Simulation summary

Q: What does HISS give for neptunyl(VI) fluoride (NpO2F2) in R-3m, rhombohedral (+2% [11-20] uniaxial strain)?
A: The net magnetic moment μ is 0.20 μB per atom.

Task: estimate the HSE06 result for CuAg5As2S8 in C2, monoclinic (pressure: 1.5 GPa).
Answer: longest As–X distance (X = first-shell neighbor) 2.204 Å and ΔV/V0 -2.551 %

Task: estimate the HSE06 result for GeSn2Zn3O6 in P4mm, tetragonal (pressure: 1 GPa).
Answer: calculated minimum direct energy gap 2.592 eV

Task: estimate the PBEsol result for Nb4Mo2Co7 in R3m (+2.4% biaxial strain in the (0001) plane).
Answer: lattice parameter a 4.881 Å, c lattice constant 25.09 Å, mass density 9.393 g/cc, mean nearest-neighbour distance 2.469 Å, shortest bond length from Nb to its first coordination sphere 2.519 Å and longest Nb–X distance (X = first-shell neighbor) 3.090 Å

Task: estimate the HSE06+D3 result for ZnIn2Se4 in R3m (+3% biaxial strain in the (0001) plane).
Answer: atomic volume 27.1 A^3/atom
When unstrained ZnIn2Se4 (I-4) is measured, the volume is 26.60 Å³/atom (diffraction).

Task: estimate the PET-OMat-S (machine-learned potential) result for intermetallic TiCu4Al3 in P4/mmm, tetragonal (remark: doubtful: it relaxed to a cell whose proportions differ from the given one's by over 8%; without LO-TO splitting).
Answer: highest Γ-point phonon frequency 313 cm⁻¹

Task: estimate the PET-OMAD-S (machine-learned potential) result for potassium barium molybdenum selenide (KBaMo6Se6) in P-6, hexagonal.
Answer: atomic volume 22.0 A^3/atom

Task: estimate the WC result for nickel aluminum germanide (Ni5Al4Ge) in P4/mmm, tetragonal (remark: doubtful: it includes the strain energy of another functional's geometry).
Answer: formation energy per atom -0.57 eV/atom

Task: estimate the PET-OMat-S (machine-learned potential) result for SnGe5Se6 in P2/m, monoclinic.
Answer: atomic volume 23.6 A^3/atom

Q: What does LAK give for barium zirconium palladium antimonide (BaZrPd2Sb2) in P-3m1, trigonal (remark: doubtful: it includes the strain energy of another functional's geometry)?
A: The formation energy per atom is -0.86 eV/atom.

Q: What does PBEsol give for iron cobalt palladium boride (Fe4Co3PdB4) in Amm2, orthorhombic (sheared by +5.4% between the [100] and [010] axes)?
A: The mean nearest-neighbour distance is 2.053 Å, the shortest bond length from Fe to its first coordination sphere is 2.061 Å and the longest Fe–X distance (X = first-shell neighbor) is 2.756 Å.

Task: estimate the MACE-MPA-0 (machine-learned potential) result for intermetallic NbPd9Au2 in I4/mmm, tetragonal (remark: without LO-TO splitting).
Answer: highest Γ-point phonon frequency 203 cm⁻¹

Q: What does r2SCAN give for intermetallic CoPdAu2In in P3m1, trigonal (+1% [0001] uniaxial strain)?
A: The mean lateral strain ε_lat is -0.388 %.

Q: What does MACE-MPA-0 (machine-learned potential) give for intermetallic Ti2IrAl3 in Cmmm, orthorhombic?
A: The formation energy per atom is -0.61 eV/atom.

Q: What does rSCAN give for HfTiGe2O8 in I-4, tetragonal ((001) in-plane biaxial strain of -0.8%)?
A: The strain energy Es is 2.313 meV atom⁻¹ and the mean in-plane stress σ∥ (positive = tensile) is -4.394 GPa.

Task: estimate the HSE06 result for BaLaFeNbO6 in Cm.
Answer: maximum local spin moment 3.667 μ_B

Q: What does MACE-MPA-0 (machine-learned potential) give for intermetallic FePtNi4 in C2/m, monoclinic?
A: The G_Hill is 92.52 GPa, the VRH-averaged elastic modulus E is 242.3 GPa, the Poisson's ratio (Hill) is 0.309, the isotropic aggregate VP is 5.463 km s⁻¹, the polycrystalline shear wave velocity is 2.870 km s⁻¹ and the θD from elastic constants is 417.8 K.

Task: estimate the PBEsol result for Ag2TiS2Te in Cmc21.
Answer: formation energy per atom -0.46 eV/atom

Q: What does PET-OMat-S (machine-learned potential) give for intermetallic Co3Ag4Cu in P2/m, monoclinic?
A: The G_Hill is 31.71 GPa, the VRH-averaged elastic modulus E is 87.20 GPa, the Poisson's ratio (Hill) is 0.375, the isotropic aggregate VP is 4.079 km s⁻¹, the polycrystalline shear wave velocity is 1.824 km s⁻¹ and the θD from elastic constants is 250.5 K.

Q: What does HSE06 give for zinc orthotitanate (Zn2TiO4) in P4322, tetragonal ((001) in-plane biaxial strain of +1.5%)?
A: The atomic volume is 11.0 A^3/atom.
When unstrained Zn2TiO4 (P4322) is measured, the volume is 10.81 Å³/atom (diffraction).

Task: estimate the r2SCAN result for Mg2HgSe3 in C2/m.
Answer: mass density 6.184 g/cc, mean nearest-neighbour distance 2.770 Å, lattice parameter a 20.50 Å, cell parameter along the b axis 3.931 Å, c lattice constant 6.861 Å and β (conventional cell) 109.3 deg

Task: estimate the optB88-vdW result for magnesium copper fluoride (MgCu2F12) in P-4m2, tetragonal (pressure: 0.5 GPa) (remark: doubtful: the gap is so narrow that the bands may be inverted).
Answer: conduction-band effective mass 0.84 m_0

Q: What does PBEsol give for FeCu2Al4 in R3m (R3m order with 75% unlike pairs)?
A: The E − E(R-3m order, 100% unlike pairs) is 38.58 meV atom⁻¹.

Q: What does PBEsol give for lanthanum chromium silicide (LaCr2Si2) in I4/mmm, tetragonal (+1.6% uniaxial deformation along [110], cell otherwise fixed)?
A: The net magnetic moment μ is 0.00 μB per atom.

Task: estimate the MACE-MPA-0 (machine-learned potential) result for manganese(II) sulfide (MnS) in P42/mnm, tetragonal (pressure: 10 GPa) (remark: doubtful: it relaxed to a cell whose proportions differ from the given one's by over 8%).
Answer: atomic volume 15.6 A^3/atom
As measured, MnS (F-43m) at ambient pressure has a volume of 21.95 Å³/atom (diffraction).

Task: estimate the optB86b-vdW+U result for Li2InAlSSe3 in P1, triclinic.
Answer: conduction-band effective mass 0.29 m_0

Q: What does PET-OMat-S (machine-learned potential) give for intermetallic LaZn3Al in I4mm, tetragonal (+1.6% [110] uniaxial strain)?
A: The strain energy Es is 1.193 meV atom⁻¹ and the σ_uniaxial (tensile > 0) is 1.168 GPa.

Q: What does PBEsol give for molybdenum manganese iridium germanide (MoMnIrGe) in F-43m, cubic (+2% uniaxial deformation along [001], cell otherwise fixed) (remark: doubtful)?
A: The orbital moment m_orb of the most strongly magnetic element is 0.056 μ_B, the strain energy Es is 5.469 meV atom⁻¹ and the σ_uniaxial (tensile > 0) is 6.451 GPa.

Q: What does r2SCAN give for intermetallic MgPd5Al2 in I4/mmm, tetragonal?
A: The atomic volume is 14.7 A^3/atom.

Q: What does rVV10 give for BiSb2Te4 in R-3m, rhombohedral?
A: The lowest q = 0 optical phonon frequency ν_opt (minus sign if imaginary) is 37.90 cm⁻¹.

Q: What does revTPSS give for a 2D sheet of WMoS3Se (uniaxial strain of +2% in the sheet plane, transverse to the shortest primitive vector, no Poisson relaxation) (remark: doubtful)?
A: The valence band maximum below the vacuum level is 5.88 eV.

Q: What does mBJ give for Sn8TeS7 in Cm, monoclinic?
A: The calculated bandgap energy is 0.91 eV.